First-principles data

At the r2SCAN+rVV10 level, CaGa2Sb2 (R-3m) (remark: metallic, and in good metals electrons carry most of the heat) shows a B/G of 1.62, a speed of longitudinal sound waves of 4.24 km/s, a transverse speed of sound of 2.47 km/s, an average sound speed v_avg of 2.74 km/s, a Debye temperature θD of 270 K and a κ_min of 0.56 W/m-K.
According to DFT (r2SCAN), kesterite-type Cu2ZnSnS4 has a B/G of 2.40, a speed of longitudinal sound waves of 5.10 km/s, a transverse speed of sound of 2.64 km/s, an average sound speed v_avg of 2.96 km/s, a Debye temperature θD of 325 K and a κ_min of 0.79 W/m-K. When Cu2ZnSnS4 (I-4) is measured, the Debye temperature is 302 K (single crystal, calorimetric, heat capacity below 7 K).
According to r2SCAN+rVV10, Ba2CaSe3 (P-3m1) has a B/G of 1.70, a speed of longitudinal sound waves of 4.09 km/s, a transverse speed of sound of 2.35 km/s, an average sound speed v_avg of 2.61 km/s, a Debye temperature θD of 243 K and a κ_min of 0.48 W/m-K.
According to r2SCAN+rVV10, CaAg2F6 (P-1) has a B/G of 2.68, a speed of longitudinal sound waves of 4.57 km/s, a transverse speed of sound of 2.28 km/s, an average sound speed v_avg of 2.56 km/s, a Debye temperature θD of 320 K and a κ_min of 0.90 W/m-K.
According to DFT (r2SCAN), Ca3Y3MgS8 (R-3m) (remark: metallic, and in good metals electrons carry most of the heat) has a B/G of 1.55, a speed of longitudinal sound waves of 6.29 km/s, a transverse speed of sound of 3.70 km/s, an average sound speed v_avg of 4.10 km/s, a Debye temperature θD of 429 K and a κ_min of 0.94 W/m-K.
At the DFT (r2SCAN) level, CeDyS3 (Pnma) shows a B/G of 2.01, a speed of longitudinal sound waves of 4.75 km/s, a transverse speed of sound of 2.60 km/s, an average sound speed v_avg of 2.90 km/s, a Debye temperature θD of 304 K and a κ_min of 0.69 W/m-K.
At the DFT (r2SCAN) level, YSn (Cmcm) (remark: metallic, and in good metals electrons carry most of the heat) shows a B/G of 1.71, a speed of longitudinal sound waves of 4.42 km/s, a transverse speed of sound of 2.53 km/s, an average sound speed v_avg of 2.81 km/s, a Debye temperature θD of 277 K and a κ_min of 0.58 W/m-K.
According to DFT (r2SCAN), La2US5 (Pnma) has a B/G of 1.90, a speed of longitudinal sound waves of 4.55 km/s, a transverse speed of sound of 2.53 km/s, an average sound speed v_avg of 2.82 km/s, a Debye temperature θD of 292 K and a κ_min of 0.65 W/m-K.
According to DFT (r2SCAN), Sr2Ag6Zn (P-3m1) (remark: metallic, and in good metals electrons carry most of the heat) has a B/G of 4.32, a speed of longitudinal sound waves of 3.23 km/s, a transverse speed of sound of 1.36 km/s, an average sound speed v_avg of 1.54 km/s, a Debye temperature θD of 163 K and a κ_min of 0.42 W/m-K.
According to DFT (r2SCAN), HfRu2Zn (P4/mmm) (remark: metallic, and in good metals electrons carry most of the heat) has a B/G of 2.19, a speed of longitudinal sound waves of 5.18 km/s, a transverse speed of sound of 2.76 km/s, an average sound speed v_avg of 3.08 km/s, a Debye temperature θD of 371 K and a κ_min of 0.97 W/m-K.
At the DFT (r2SCAN) level, LaCr4N4 (I4/m) (remark: metallic, and in good metals electrons carry most of the heat) shows a B/G of 1.41, a speed of longitudinal sound waves of 7.32 km/s, a transverse speed of sound of 4.42 km/s, an average sound speed v_avg of 4.89 km/s, a Debye temperature θD of 650 K and a κ_min of 1.8 W/m-K.
At the DFT (r2SCAN) level, ScFePt6 (P4/mmm) (remark: metallic, and in good metals electrons carry most of the heat) shows a B/G of 2.38, a speed of longitudinal sound waves of 4.57 km/s, a transverse speed of sound of 2.37 km/s, an average sound speed v_avg of 2.66 km/s, a Debye temperature θD of 319 K and a κ_min of 0.84 W/m-K.
According to DFT (r2SCAN), TiCoPtGa (F-43m) (remark: metallic, and in good metals electrons carry most of the heat) has a B/G of 2.61, a speed of longitudinal sound waves of 5.10 km/s, a transverse speed of sound of 2.57 km/s, an average sound speed v_avg of 2.88 km/s, a Debye temperature θD of 356 K and a κ_min of 0.98 W/m-K.
At the r2SCAN+rVV10 level, Y3Bi2As (P-3m1) (remark: metallic, and in good metals electrons carry most of the heat) shows a B/G of 1.61, a speed of longitudinal sound waves of 4.10 km/s, a transverse speed of sound of 2.39 km/s, an average sound speed v_avg of 2.65 km/s, a Debye temperature θD of 258 K and a κ_min of 0.53 W/m-K.
At the DFT (r2SCAN) level, FeCoP2 (Pmn2_1) (remark: metallic, and in good metals electrons carry most of the heat) shows a B/G of 1.49, a speed of longitudinal sound waves of 7.90 km/s, a transverse speed of sound of 4.70 km/s, an average sound speed v_avg of 5.20 km/s, a Debye temperature θD of 693 K and a κ_min of 1.9 W/m-K.
According to r2SCAN+U, V2O3F2 (P-1) has a B/G of 1.35, a speed of longitudinal sound waves of 6.06 km/s, a transverse speed of sound of 3.69 km/s, an average sound speed v_avg of 4.08 km/s, a Debye temperature θD of 551 K and a κ_min of 1.5 W/m-K.
At the DFT (r2SCAN) level, Ag2Pt3O8 (C2/m) (remark: metallic, and in good metals electrons carry most of the heat) shows a B/G of 3.47, a speed of longitudinal sound waves of 4.11 km/s, a transverse speed of sound of 1.87 km/s, an average sound speed v_avg of 2.11 km/s, a Debye temperature θD of 267 K and a κ_min of 0.79 W/m-K.
According to DFT (r2SCAN), SrMg3Ge2 (C2/m) (remark: metallic, and in good metals electrons carry most of the heat) has a B/G of 1.48, a speed of longitudinal sound waves of 5.04 km/s, a transverse speed of sound of 3.00 km/s, an average sound speed v_avg of 3.32 km/s, a Debye temperature θD of 347 K and a κ_min of 0.75 W/m-K.
According to DFT (r2SCAN), EuMg2 (P6_3/mmc) (remark: metallic, and in good metals electrons carry most of the heat) has a B/G of 1.41, a speed of longitudinal sound waves of 3.84 km/s, a transverse speed of sound of 2.32 km/s, an average sound speed v_avg of 2.57 km/s, a Debye temperature θD of 248 K and a κ_min of 0.50 W/m-K.
At the DFT (r2SCAN) level, Ti13S24 (P-1) (remark: metallic, and in good metals electrons carry most of the heat) shows a B/G of 1.30, a speed of longitudinal sound waves of 5.38 km/s, a transverse speed of sound of 3.31 km/s, an average sound speed v_avg of 3.66 km/s, a Debye temperature θD of 406 K and a κ_min of 0.93 W/m-K.
According to DFT (r2SCAN), Sr2PtCu3Ga4 (P-4m2) (remark: metallic, and in good metals electrons carry most of the heat) has a B/G of 2.65, a speed of longitudinal sound waves of 3.89 km/s, a transverse speed of sound of 1.95 km/s, an average sound speed v_avg of 2.18 km/s, a Debye temperature θD of 244 K and a κ_min of 0.61 W/m-K.
At the r2SCAN+rVV10 level, C32H20Cl4Cu2N2O8 (C2/m) shows a B/G of 2.45, a speed of longitudinal sound waves of 3.37 km/s, a transverse speed of sound of 1.73 km/s, an average sound speed v_avg of 1.94 km/s, a Debye temperature θD of 254 K and a κ_min of 0.74 W/m-K.
At the r2SCAN+rVV10 level, Au2O(SeO3)2 (Pba2) shows a B/G of 2.48, a speed of longitudinal sound waves of 3.08 km/s, a transverse speed of sound of 1.58 km/s, an average sound speed v_avg of 1.77 km/s, a Debye temperature θD of 217 K and a κ_min of 0.59 W/m-K.
According to r2SCAN+U, InVSbO6 (C2/c) has a B/G of 2.14, a speed of longitudinal sound waves of 6.76 km/s, a transverse speed of sound of 3.62 km/s, an average sound speed v_avg of 4.05 km/s, a Debye temperature θD of 533 K and a κ_min of 1.5 W/m-K.
At the r2SCAN+rVV10 level, Ba2AgGaS4 (P21/c) shows a B/G of 2.41, a speed of longitudinal sound waves of 4.06 km/s, a transverse speed of sound of 2.10 km/s, an average sound speed v_avg of 2.35 km/s, a Debye temperature θD of 238 K and a κ_min of 0.53 W/m-K.
At the r2SCAN+rVV10 level, CsGdSiS4 (P2_12_12_1) shows a B/G of 1.86, a speed of longitudinal sound waves of 3.44 km/s, a transverse speed of sound of 1.93 km/s, an average sound speed v_avg of 2.15 km/s, a Debye temperature θD of 214 K and a κ_min of 0.45 W/m-K.
According to DFT (r2SCAN), Pt2ZrAl (P63/mmc) (remark: metallic, and in good metals electrons carry most of the heat) has a B/G of 2.69, a speed of longitudinal sound waves of 4.83 km/s, a transverse speed of sound of 2.41 km/s, an average sound speed v_avg of 2.70 km/s, a Debye temperature θD of 312 K and a κ_min of 0.81 W/m-K.
According to DFT (r2SCAN), MgCrRh6 (P4/mmm) (remark: metallic, and in good metals electrons carry most of the heat) has a B/G of 2.01, a speed of longitudinal sound waves of 5.86 km/s, a transverse speed of sound of 3.21 km/s, an average sound speed v_avg of 3.58 km/s, a Debye temperature θD of 444 K and a κ_min of 1.2 W/m-K.
According to r2SCAN+rVV10, Ba11Sb10 (Immm) has a B/G of 1.67, a speed of longitudinal sound waves of 3.22 km/s, a transverse speed of sound of 1.86 km/s, an average sound speed v_avg of 2.06 km/s, a Debye temperature θD of 181 K and a κ_min of 0.33 W/m-K.
At the DFT (r2SCAN) level, Ca2Co12P7 (P-6) (remark: metallic, and in good metals electrons carry most of the heat) shows a B/G of 1.67, a speed of longitudinal sound waves of 7.00 km/s, a transverse speed of sound of 4.04 km/s, an average sound speed v_avg of 4.49 km/s, a Debye temperature θD of 587 K and a κ_min of 1.6 W/m-K.
At the r2SCAN+rVV10 level, Ra2Ca2Bi2O (I4/mmm) shows a B/G of 1.57, a speed of longitudinal sound waves of 3.20 km/s, a transverse speed of sound of 1.88 km/s, an average sound speed v_avg of 2.08 km/s, a Debye temperature θD of 194 K and a κ_min of 0.38 W/m-K.
According to DFT (r2SCAN), AgZn2Al3 (Cmc21) (remark: metallic, and in good metals electrons carry most of the heat) has a B/G of 2.00, a speed of longitudinal sound waves of 5.14 km/s, a transverse speed of sound of 2.82 km/s, an average sound speed v_avg of 3.14 km/s, a Debye temperature θD of 364 K and a κ_min of 0.91 W/m-K.